{"formula": "InGa3N4", "sg": "P3m1", "xc": "GGA-PBEsol", "lattice constant a [Å]": 3.264, "lattice constant c [Å]": 10.71, "density [g/cm³]": 6.386, "mean distance to the nearest neighbour [Å]": 1.962}
{"formula": "HfZr3Se8", "sg": "P-43m", "xc": "r²SCAN", "lattice constant a [Å]": 6.595, "density [g/cm³]": 6.275, "mean distance to the nearest neighbour [Å]": 2.668}
{"formula": "tetragonal O5TiW", "sg": "I4mm", "case": "at p = 6 GPa", "xc": "GGA-PBE", "lattice constant a [Å]": 5.134, "lattice constant c [Å]": 8.969, "density [g/cm³]": 4.379, "mean distance to the nearest neighbour [Å]": 1.834, "shortest distance from Ti to its first shell of neighbours [Å]": 1.839, "longest distance from Ti to its first shell of neighbours [Å]": 1.875}
{"formula": "rhombohedral Al3Co2FeO8", "sg": "R-3m", "xc": "PBE+U", "lattice constant a [Å]": 5.809, "lattice constant c [Å]": 14.49}
{"formula": "orthorhombic Ag5CuSn2", "sg": "Pmm2", "case": "uniaxial strain ∥ [010]: -0.5%", "xc": "r²SCAN", "lattice constant a [Å]": 4.737, "lattice constant b [Å]": 5.866, "lattice constant c [Å]": 5.203, "density [g/cm³]": 9.651, "mean distance to the nearest neighbour [Å]": 2.884, "shortest distance from Sn to its first shell of neighbours [Å]": 2.880}
{"formula": "orthorhombic B2CMnW3", "sg": "Cmcm", "xc": "GGA-PBE", "lattice constant a [Å]": 3.134, "lattice constant b [Å]": 8.692, "lattice constant c [Å]": 10.71}
{"formula": "GeSiCSn", "sg": "P3m1", "case": "at 12 GPa", "xc": "GGA-PBEsol", "lattice constant a [Å]": 3.313, "lattice constant c [Å]": 20.43, "density [g/cm³]": 5.936, "mean distance to the nearest neighbour [Å]": 2.085, "shortest distance from Si to its first shell of neighbours [Å]": 1.774, "longest distance from Si to its first shell of neighbours [Å]": 1.871}
{"formula": "monoclinic AgGaSSe", "sg": "Cc", "xc": "GGA-PBEsol", "lattice constant a [Å]": 8.172, "lattice constant b [Å]": 8.190, "lattice constant c [Å]": 6.710, "density [g/cm³]": 5.323, "mean distance to the nearest neighbour [Å]": 2.370, "β of the conventional cell [°]": 126.7}
{"formula": "tetragonal lanthanum oxychloride", "case": "-3% isotropic strain within the (001) plane", "experimental value": "unstrained LaOCl (PbFCl type, P4/nmm): a = 4.119, c = 6.883 Å, density 5.41 g/cm³ (X-ray density from lattice constants, X-ray diffraction)", "xc": "GGA-PBE", "lattice constant a [Å]": 4.006, "lattice constant c [Å]": 7.305, "density [g/cm³]": 5.394, "mean distance to the nearest neighbour [Å]": 2.633, "shortest distance from O to its first shell of neighbours [Å]": 2.369, "longest distance from O to its first shell of neighbours [Å]": 2.369}
{"formula": "monoclinic Ga2O7PSc", "sg": "Cm", "case": "uniaxial strain ∥ [010]: -1.5%", "xc": "DFT-LDA", "lattice constant a [Å]": 6.477, "lattice constant b [Å]": 7.529, "lattice constant c [Å]": 5.386, "density [g/cm³]": 4.366, "mean distance to the nearest neighbour [Å]": 1.709, "shortest distance from P to its first shell of neighbours [Å]": 1.522}
{"formula": "monoclinic Co2Li3O6V", "sg": "C2/m", "case": "uniaxial strain ∥ [010]: -1%", "xc": "GGA-PBEsol", "lattice constant a [Å]": 14.77, "lattice constant b [Å]": 2.803, "lattice constant c [Å]": 4.991, "density [g/cm³]": 4.866, "mean distance to the nearest neighbour [Å]": 1.964, "shortest distance from V to its first shell of neighbours [Å]": 1.973}
{"formula": "GeSnO4", "sg": "P21/c", "case": "+1.6% biaxial strain in the (001) plane", "xc": "GGA-PBE", "lattice constant a [Å]": 5.627, "lattice constant b [Å]": 4.767, "lattice constant c [Å]": 5.526, "density [g/cm³]": 6.230, "mean distance to the nearest neighbour [Å]": 1.936, "shortest distance from Sn to its first shell of neighbours [Å]": 2.053}
{"formula": "orthorhombic MoPt2", "sg": "Immm", "experimental value": "a = 2.748, b = 3.915, c = 8.238 Å (diffraction, on the paper's own axes)", "xc": "GGA-PBEsol", "lattice constant a [Å]": 2.745, "lattice constant b [Å]": 3.932, "lattice constant c [Å]": 8.262, "density [g/cm³]": 18.11, "mean distance to the nearest neighbour [Å]": 2.715, "shortest distance from Mo to its first shell of neighbours [Å]": 2.745}
{"formula": "monoclinic ordered In0.5Ga0.5AlO3", "sg": "Cm", "case": "+1.5% isotropic strain within the (010) plane", "xc": "GGA-PBEsol", "lattice constant a [Å]": 12.51, "lattice constant b [Å]": 3.043, "lattice constant c [Å]": 5.982, "density [g/cm³]": 5.015, "mean distance to the nearest neighbour [Å]": 1.861, "shortest distance from Al to its first shell of neighbours [Å]": 1.776}
{"formula": "γ-Si3N4", "sg": "Fd-3m", "experimental value": "a = 7.8 Å (γ, powder, X-ray diffraction), density 4.03 g/cm³ (γ, spinel)", "xc": "GGA-PBE", "lattice constant a [Å]": 7.788, "density [g/cm³]": 3.946, "mean distance to the nearest neighbour [Å]": 1.816, "shortest distance from N to its first shell of neighbours [Å]": 1.786, "longest distance from N to its first shell of neighbours [Å]": 1.891}
{"formula": "low cristobalite (silica)", "case": "+2.4% isotropic strain within the (001) plane", "experimental value": "unstrained SiO2 (cristobalite, tetragonal, P41212): density 2.3 g/cm³; unstrained SiO2 (low-cristobalite, P41212): a = 4.97, c = 6.94 Å", "xc": "GGA-PBE", "lattice constant a [Å]": 5.214, "lattice constant c [Å]": 7.163, "density [g/cm³]": 2.050, "mean distance to the nearest neighbour [Å]": 1.624, "shortest distance from Si to its first shell of neighbours [Å]": 1.624, "longest distance from Si to its first shell of neighbours [Å]": 1.625}
{"formula": "C49 zirconium disilicide", "case": "+1.2% isotropic strain within the (001) plane", "experimental value": "ZrSi2 (Cmcm): a = 3.697, b = 14.74, c = 3.666 Å (powder, Debye-Scherrer X-ray diffraction, on the paper's own axes); unstrained ZrSi2 (orthorhombic, Cmcm): density 4.88 g/cm³ (theoretical density)", "xc": "GGA-PBE", "lattice constant a [Å]": 3.750, "lattice constant b [Å]": 14.98, "lattice constant c [Å]": 3.654, "density [g/cm³]": 4.771, "mean distance to the nearest neighbour [Å]": 2.591, "shortest distance from Zr to its first shell of neighbours [Å]": 2.735}
{"formula": "orthorhombic BaNi2O8Pr3", "sg": "Amm2", "xc": "PBE+U", "lattice constant a [Å]": 5.479, "lattice constant b [Å]": 5.441, "lattice constant c [Å]": 12.78}
{"formula": "SnPS3", "sg": "P21/c", "experimental value": "SnPS3 (monoclinic, first modification): density 3.54 g/cm³", "xc": "GGA-PBE", "lattice constant a [Å]": 6.626, "lattice constant b [Å]": 7.702, "lattice constant c [Å]": 11.44, "density [g/cm³]": 3.365, "mean distance to the nearest neighbour [Å]": 2.186, "β of the conventional cell [°]": 123.8}
{"formula": "RbMnPbF7", "sg": "Cmcm", "xc": "PBE+U", "lattice constant a [Å]": 6.811, "lattice constant b [Å]": 11.32, "lattice constant c [Å]": 8.497}
{"formula": "Ba4MnNiO6", "sg": "Cc", "xc": "PBE+U", "lattice constant a [Å]": 5.871, "lattice constant b [Å]": 11.63, "lattice constant c [Å]": 12.68, "β of the conventional cell [°]": 94.00}
{"formula": "ZnSnN2", "sg": "R3m", "xc": "DFT-LDA", "lattice constant a [Å]": 3.355, "lattice constant c [Å]": 16.21, "density [g/cm³]": 6.686, "mean distance to the nearest neighbour [Å]": 2.021}
{"formula": "tetragonal Hf2NaO6Sc", "sg": "I-42m", "xc": "GGA-PBE", "lattice constant a [Å]": 5.544, "lattice constant c [Å]": 8.246, "density [g/cm³]": 6.827, "mean distance to the nearest neighbour [Å]": 2.153, "shortest distance from Sc to its first shell of neighbours [Å]": 2.151, "longest distance from Sc to its first shell of neighbours [Å]": 2.151}
{"formula": "Zr3TiO8", "sg": "Amm2", "case": "at 8 GPa", "xc": "r²SCAN", "lattice constant a [Å]": 3.522, "lattice constant b [Å]": 7.020, "lattice constant c [Å]": 10.24, "density [g/cm³]": 5.898, "mean distance to the nearest neighbour [Å]": 2.006, "shortest distance from O to its first shell of neighbours [Å]": 1.939}
{"formula": "tetragonal ZnO (zinc oxide)", "sg": "P4/mmm", "case": "+1.2% isotropic strain within the (001) plane", "experimental value": "unstrained ZnO (zincite, P63mc): density 5.6 g/cm³ (synthetic)", "xc": "rVV10", "lattice constant a [Å]": 2.894, "lattice constant c [Å]": 3.521, "density [g/cm³]": 4.580, "mean distance to the nearest neighbour [Å]": 2.047, "shortest distance from Zn to its first shell of neighbours [Å]": 2.047, "longest distance from Zn to its first shell of neighbours [Å]": 2.047}
{"formula": "hexagonal MoS4Ta", "sg": "P-6m2", "case": "-1.2% isotropic strain within the (0001) plane", "xc": "PBE+D3(BJ)", "lattice constant a [Å]": 3.188, "lattice constant c [Å]": 12.04, "density [g/cm³]": 6.348, "mean distance to the nearest neighbour [Å]": 2.424, "shortest distance from Mo to its first shell of neighbours [Å]": 2.406, "longest distance from Mo to its first shell of neighbours [Å]": 2.406}
{"formula": "orthorhombic ordered Ge0.5Si0.5O2", "sg": "Cmmm", "case": "uniaxial strain ∥ [001]: +2.4%", "xc": "GGA-PBEsol", "lattice constant a [Å]": 6.011, "lattice constant b [Å]": 6.089, "lattice constant c [Å]": 2.852, "density [g/cm³]": 5.241, "mean distance to the nearest neighbour [Å]": 1.812, "shortest distance from Ge to its first shell of neighbours [Å]": 1.879}
{"formula": "trigonal GaGe2SbTe5", "sg": "P3m1", "case": "-1.6% isotropic strain within the (0001) plane", "xc": "rev-vdW-DF2", "lattice constant a [Å]": 4.127, "lattice constant c [Å]": 17.06, "density [g/cm³]": 6.430, "mean distance to the nearest neighbour [Å]": 2.911, "shortest distance from Sb to its first shell of neighbours [Å]": 2.990, "longest distance from Sb to its first shell of neighbours [Å]": 3.170}
{"formula": "CuAlCl4", "sg": "P2/m", "case": "+1.2% uniaxial strain along [100]", "xc": "PBE+D3(BJ)", "lattice constant a [Å]": 5.820, "lattice constant b [Å]": 3.458, "lattice constant c [Å]": 6.237, "density [g/cm³]": 3.076, "mean distance to the nearest neighbour [Å]": 2.348, "shortest distance from Cu to its first shell of neighbours [Å]": 2.459}
{"formula": "monoclinic FeS2Se2Ti2", "sg": "C2/m", "case": "at p = 20 GPa", "xc": "GGA-PBEsol", "lattice constant a [Å]": 11.98, "lattice constant b [Å]": 3.215, "lattice constant c [Å]": 5.523, "density [g/cm³]": 6.452, "mean distance to the nearest neighbour [Å]": 2.251, "shortest distance from Se to its first shell of neighbours [Å]": 2.275}
{"formula": "RuCo2PtSi8", "sg": "R3m", "case": "-1% biaxial strain in the (0001) plane", "xc": "GGA-PBE", "lattice constant a [Å]": 3.821, "lattice constant c [Å]": 40.19, "density [g/cm³]": 6.261, "mean distance to the nearest neighbour [Å]": 2.338, "shortest distance from Co to its first shell of neighbours [Å]": 2.245, "longest distance from Co to its first shell of neighbours [Å]": 2.350}
{"formula": "B8N5P3", "sg": "P3m1", "xc": "r2SCAN+D3(BJ)", "lattice constant a [Å]": 2.554, "lattice constant c [Å]": 29.34, "density [g/cm³]": 2.500, "mean distance to the nearest neighbour [Å]": 1.631}